Calculated properties

Formula; Symmetry; Case; Functional; Remark; Result; experiment
cubic ScMgRuH6; F-43m; -; r2SCAN; -; ΔH_f -0.4 eV per atom; -
orthorhombic AgHgInSe3; C222_1; temperature: 600, bands: hse06, carriers: electrons, doping: 19; perturbation theory (r2SCAN); -; AMSET input high-frequency relative permittivity 7.9; -
NbReTe; F-43m; -; r2SCAN; -; net magnetization 0.0 μB per atom; -
rhombohedral MgGa2As2Te2S2; R-3m; -; r2SCAN+rVV10; -; net magnetization 0.0 μB per atom; -
HfTiO4; P21/c; -; r2SCAN; -; "mass per unit volume 7.16 g/cm3; energy above the convex hull of competing phases 15 meV atom⁻¹; E_coh 7.28 eV per atom"; HfTiO4 (Pbcn): density 7.21 g/cm³
hexagonal SrIn2As2(0001) slab; P6_3/mmc; -; r2SCAN+rVV10; -; surface energy per unit area 1.0 J m-2; -
Sr4Fe4O11; Cmmm; -; r2SCAN+U; -; net magnetization 0.0 μB per atom; -
cubic Hf8ReOs7; Pm-3m; spin-orbit: if heavy; Ziman's formula (on r2SCAN's electron-phonon coupling, with PBEsol's spin-orbit correction); -; temperature coefficient of the phonon-limited resistivity at 300 K (r2SCAN, with any spin-orbit correction) 0.358 % per K; -
tetragonal RbTeO3; I4mm; gap: G0W0; the Bethe-Salpeter equation (on r2SCAN's bands, from G0W0's gap); -; calculated lowest dipole-allowed excitonic transition energy (using the G_0W_0 gap) 2.60 eV; -
MnCo3; Fm-3m; -; r2SCAN; -; "largest site-resolved magnetic moment 3.36 μB; magnetisation μ_0M 2.30 T; unsigned degree of spin polarisation at E_F 55 %; min(E_non-FM) − E_FM 200 meV per magnetic atom"; Co0.75Mn0.25 (alloy, Fm-3m): ordered moment 0.6 μB (for Co, average moment), saturation moment per atom 0.5 μB (magnetisation)
alpha-Rh2As; -; -; r2SCAN; -; electrical resistivity of a square nanowire 8 nm wide at 300 K (r2SCAN) 17.9 μΩ cm; -
trigonal YIr2O6; P-31m; -; Boltzmann equation in r2SCAN; -; "wave-like tunneling fraction of the lattice thermal conductivity at 300 K from the Boltzmann transport equation with r2SCAN 2.00 %; mean ratio of phonon line width to phonon frequency at 300 K (DFT-BTE, r2SCAN) 1.00 %"; -
orthorhombic Mg2HgPo3; Fdd2; -; r2SCAN; -; net magnetization 0.0 μB per atom; -
triclinic KAlSn5; P1; temperature: 300; r2SCAN+rVV10; -; lattice thermal conductivity κ_L in the c direction at 300 K from the phonon BTE with the r2SCAN functional 0.80 W/m·K; -
HgAl2SiAs4; I-42m; temperature: 300, grain: 50; Boltzmann equation in r2SCAN+rVV10; -; "r2SCAN BTE lattice thermal conductivity at 300 K, averaged over x, y and z 7.80 W/m·K; minimum over directions of the lattice thermal conductivity κ_l at 300 K from r2SCAN Boltzmann transport 7.23 W/m·K; ratio of largest to smallest principal lattice thermal conductivity at 300 K from the phonon Boltzmann equation at the r²SCAN level 1.12; mean ratio of phonon line width to phonon frequency at 300 K (DFT-BTE, r2SCAN) 0.74 %; wave-like tunneling fraction of the lattice thermal conductivity at 300 K from the Boltzmann transport equation with r2SCAN 0.98 %; average κ_lat (r2SCAN+vdW, 300 K, grain size 50 nm) 3.1 W/m·K"; -
HfTa9Nb2C6; P31m; -; r2SCAN; -; bulk modulus 256 GPa; -
cubic Ta3WRe2C; Fd-3m; -; r2SCAN; -; "mass per unit volume 17.43 g/cm3; E_coh 8.13 eV per atom; DOS at the Fermi level 0.719 per eV per atom"; -
WTeSe; R3m; carriers: electrons; a thermal average over PBEsol's bands (fitted to HSE06's, with spin-orbit coupling); -; conduction-band conductivity mass m*_σ based on HSE06 band energies 0.448 m_e; -
KTaTe2; P63/mmc; -; r2SCAN+rVV10; -; net magnetization 0.0 μB per atom; -
rhombohedral Mn2Co4AlSi(0001) slab; R-3m; -; r2SCAN; -; surface energy per unit area 2.6 J m-2; -
orthorhombic CsPt10As3; Amm2; -; r2SCAN; with spin-orbit coupling; energy above the convex hull of competing phases 31 meV atom⁻¹; -
monoclinic Rb4PbTiO6; C2/m; -; r2SCAN+U; -; ΔH_f -2.0 eV per atom; -
tetragonal KNbN2; I-42d; gap: HSE06, wavelength: 248, period: 100, width: 30, height: 150; r2SCAN with the gap of HSE06, with independent particles; -; "Re(ñ) of the film at 248 nm 1.82; extinction coefficient k of the film at 248 nm 1.40"; -
orthorhombic Si16BC14N; Pmm2; -; r2SCANh; -; net magnetization 0.0 μB per atom; -
triclinic C22H3; P-1; -; r2SCAN+rVV10; -; calculated energy band gap 0.2 eV; -
rhombohedral Ca3Zr4TaN8; R-3m; -; r2SCAN; -; mean atomic volume 13 Å^3/atom; -
orthorhombic TlNbO2F2; Amm2; -; r2SCAN+rVV10; -; "mass per unit volume 6.21 g/cm3; E_coh 5.47 eV per atom"; -
orthorhombic YRu2GeC; Cmcm; -; PBEsol; -; mean atomic volume 15 Å^3/atom; -
tetragonal InSnTe2; P4/mmm; -; r2SCAN+rVV10; -; bulk modulus 47 GPa; -
monoclinic Ca3Mo2O7; Cc; -; Boltzmann equation in r2SCAN+U; -; "wave-like tunneling fraction of the lattice thermal conductivity at 300 K from the Boltzmann transport equation with r2SCAN+U 13.17 %; mean relative phonon linewidth at 300 K (r2SCAN+U) 1.9 %"; -
monoclinic BaMg2Si2O7; C2/c; -; r2SCAN; -; bulk modulus 70 GPa; -
hexagonal Ho5Al4; P6_3/mcm; -; r2SCAN, at 300 K with vibrations; -; phonon-corrected volume V at 300 K from the r2SCAN meta-GGA 24.77 Å^3/atom; -